At the PBEsol level, a (10$\bar{1}$0)-oriented Sn$_3$SSe$_2$ surface (space group #164) (7.2 Å slab) shows a calculated lowest direct band-gap energy E$_{dir}$ of 0.756 eV.
At the HSE06@PBE level, a (010)-oriented surface of gallium niobate (GaNbO$_4$) (space group #65) (13.4 Å slab) shows a calculated lowest direct band-gap energy E$_{dir}$ of 3.845 eV.
At the r2SCAN level, ZnBaPF (space group #129) shows a calculated lowest direct band-gap energy E$_{dir}$ of 0.725 eV.
According to PBEsol, a (010)-oriented surface of zirconium titanate (ZrTiO$_4$) (space group #18) (7.7 Å slab) has a calculated lowest direct band-gap energy E$_{dir}$ of 2.566 eV. As measured, bulk ZrTiO4 (alloy, Pbcn) has a band gap of 3.65 eV (diffuse reflectance at room temperature).
At the PBEsol level, a (11$\bar{2}$0)-oriented B$_2$PSb surface (space group #156) (8.7 Å slab) shows a calculated lowest direct band-gap energy E$_{dir}$ of 0.639 eV.
At the HSE06 level, a (001) film of InCl (about 9 Å thick) shows a calculated lowest direct band-gap energy E$_{dir}$ of 2.466 eV.
At the PBE level, a (100)-oriented Ga$_2$RbCsS$_4$ surface (space group #5) (17.7 Å slab) shows a calculated lowest direct band-gap energy E$_{dir}$ of 2.589 eV.
According to r2SCAN, SnSi2 (space group I-4m2) has a calculated lowest direct band-gap energy E$_{dir}$ of 0.468 eV.